We ran PET-OMat-S (machine-learned potential) on Hf3Ag3Sn2 in P4mm, No. 99 and found that its C44 is 45.71 GPa.
In the lab, SiO2 (P41212) shows a C44 of 67.2 GPa (single crystal, Brillouin scattering). We ran PET-OMat-S+D3(BJ) (machine-learned potential) on alpha-cristobalite silicon(IV) oxide and found that its C44 is 67.40 GPa.
In experiments on Mo (Im-3m), the C44 is 110 GPa (bcc, single crystal, 298 K). We ran optB86b-vdW on bcc molybdenum and found that its C44 is 105.2 GPa.
When ordered GaP0.2Sb0.8 in R3m, No. 160 is calculated with PET-OMat-S (machine-learned potential), the C44 is 26.44 GPa, the VRH Poisson's ratio is 0.244, the Vickers hardness predicted by an empirical model is 4.452 GPa, the speed of sound (longitudinal, polycrystalline) is 4.128 km/s, the shear sound speed (polycrystalline) is 2.401 km/s and the Debye temperature ΘD from the average sound velocity is 260.8 K.
Experiment gives Au (Fm-3m) a C44 of 41.5 GPa (single crystal). We ran DFT (PBE) on face-centered cubic gold and found that its C44 is 26.86 GPa.
When PbHfSi3O9 in P-6c2, No. 188 is calculated with MACE-MPA-0 (machine-learned potential), the C44 is 47.14 GPa, the VRH Poisson's ratio is 0.291, the speed of sound (longitudinal, polycrystalline) is 5.635 km/s, the shear sound speed (polycrystalline) is 3.062 km/s and the Debye temperature ΘD from the average sound velocity is 420.4 K.
We ran SevenNet-l3i5 (machine-learned potential) on GaLu3O6 in R3, No. 146 and found that its C44 is 65.30 GPa.
When Cd3SSeTe in P3m1 is calculated with Stillinger-Weber (force field), the C44 is 26.49 GPa, the VRH Poisson's ratio is 0.268, the speed of sound (longitudinal, polycrystalline) is 3.948 km/s, the shear sound speed (polycrystalline) is 2.223 km/s and the Debye temperature ΘD from the average sound velocity is 240.7 K.
We ran MACE-MPA-0 (machine-learned potential) on HgZn3S3Se in P3m1, No. 156 and found that its C44 is 21.41 GPa, its VRH Poisson's ratio is 0.319, its speed of sound (longitudinal, polycrystalline) is 4.193 km/s, its shear sound speed (polycrystalline) is 2.160 km/s and its Debye temperature ΘD from the average sound velocity is 254.2 K.
When In3GaSe3S in P3m1, No. 156 is calculated with MACE-MPA-0+D3(BJ) (machine-learned potential), the C44 is 13.13 GPa.
When ordered NaMg0.5Zn0.5 in P63/mmc, No. 194 is calculated with PET-MAD-S 1.6 (machine-learned potential), the C44 is 9.44 GPa.
We ran PET-OMat-S (machine-learned potential) on ScGaAl2N4 in P3m1, No. 156 and found that its C44 is 69.06 GPa.
When half-Heusler MgPtSb in F-43m is calculated with DFT (PBE), the C44 is 38.00 GPa, the VRH Poisson's ratio is 0.328, the speed of sound (longitudinal, polycrystalline) is 3.904 km/s, the shear sound speed (polycrystalline) is 1.976 km/s and the Debye temperature ΘD from the average sound velocity is 237.7 K.
When TiSiO4 (titanium orthosilicate) in P-3m1, No. 164 is calculated with MACE-MPA-0 (machine-learned potential), the C44 is 18.07 GPa, the VRH Poisson's ratio is 0.386, the speed of sound (longitudinal, polycrystalline) is 8.817 km/s, the shear sound speed (polycrystalline) is 3.800 km/s and the Debye temperature ΘD from the average sound velocity is 466.4 K.
We ran PET-OMat-S (machine-learned potential) on PbFeO2 in P4/mmm, No. 123 and found that its C44 is 28.02 GPa.
We ran PET-MAD-S 1.6 (machine-learned potential) on WRuN2 in P63/mmc, No. 194 and found that its C44 is 93.56 GPa.
We ran SevenNet-l3i5 (machine-learned potential) on CaZrO3 (calcium zirconium trioxide) in P4mm, No. 99 and found that its C44 is 0.77 GPa and its VRH Poisson's ratio is 0.409.
When SnSrHf2O6 in P4/mmm, No. 123 (under 3 GPa pressure) is calculated with PET-OMat-S (machine-learned potential), the C44 is 72.56 GPa.
We ran PET-OMat-S (machine-learned potential) on MoNb6N7 in R-3m, No. 166 and found that its C44 is 144.8 GPa, its VRH Poisson's ratio is 0.398, its speed of sound (longitudinal, polycrystalline) is 6.486 km/s, its shear sound speed (polycrystalline) is 2.667 km/s and its Debye temperature ΘD from the average sound velocity is 404.9 K.
When Fe2Co2Pd3 in I4mm, No. 107 is calculated with EAM (force field), the C44 is 94.62 GPa.
When Al2NP in P3m1 is calculated with DFT (r2SCAN), the C44 is 58.10 GPa.
When cristobalite-type boron orthophosphate (constrained to the BAsO4 lattice) is calculated with PET-OMat-S (machine-learned potential), the C44 is 68.79 GPa, the VRH Poisson's ratio is 0.013, the speed of sound (longitudinal, polycrystalline) is 7.256 km/s, the shear sound speed (polycrystalline) is 5.095 km/s and the Debye temperature ΘD from the average sound velocity is 718.7 K.
We ran MACE-MPA-0+D3(BJ) (machine-learned potential) on In3GaAlAs5 in R3m, No. 160 and found that its C44 is 19.85 GPa, its VRH Poisson's ratio is 0.334, its Vickers hardness predicted by an empirical model is 3.474 GPa, its speed of sound (longitudinal, polycrystalline) is 4.224 km/s, its shear sound speed (polycrystalline) is 2.111 km/s and its Debye temperature ΘD from the average sound velocity is 237.3 K.
When ordered Mg0.4Zn0.6O in R3m, No. 160 is calculated with SevenNet-0 (machine-learned potential), the C44 is 35.60 GPa.
We ran PET-OMAD-S (machine-learned potential) on MgAl2CGe in P3m1 and found that its C44 is 55.95 GPa.
We ran DFT (PBE) on B2 NiGa in Pm-3m and found that its C44 is 80.80 GPa and its VRH Poisson's ratio is 0.373.
We ran DFT (LDA) on rhombohedral germanium(II) selenide and found that its C44 is 49.38 GPa, its VRH Poisson's ratio is 0.216, its speed of sound (longitudinal, polycrystalline) is 4.218 km/s, its shear sound speed (polycrystalline) is 2.538 km/s and its Debye temperature ΘD from the average sound velocity is 301.1 K.
We ran GFN1-xTB (tight binding) on SnSi5 in I-4m2, No. 119 and found that its C44 is 42.13 GPa.
We ran SevenNet-0 (machine-learned potential) on Sc2V in P-6m2, No. 187 and found that its C44 is 10.72 GPa, its VRH Poisson's ratio is 0.379, its speed of sound (longitudinal, polycrystalline) is 4.514 km/s, its shear sound speed (polycrystalline) is 1.990 km/s and its Debye temperature ΘD from the average sound velocity is 245.0 K.
When B2NP in R3m, No. 160 is calculated with SevenNet-0 (machine-learned potential), the C44 is 87.24 GPa, the VRH Poisson's ratio is 0.358, the Vickers hardness predicted by an empirical model is 11.75 GPa, the speed of sound (longitudinal, polycrystalline) is 10.56 km/s, the shear sound speed (polycrystalline) is 4.958 km/s and the Debye temperature ΘD from the average sound velocity is 806.8 K.
When LuTiSeO6 in P312, No. 149 is calculated with MACE-MPA-0 (machine-learned potential), the C44 is 73.50 GPa.
We ran PET-OMAD-S (machine-learned potential) on Y2ScAlN4 in R-3m, No. 166 and found that its C44 is 112.9 GPa, its VRH Poisson's ratio is 0.256, its speed of sound (longitudinal, polycrystalline) is 7.851 km/s, its shear sound speed (polycrystalline) is 4.494 km/s and its Debye temperature ΘD from the average sound velocity is 649.9 K.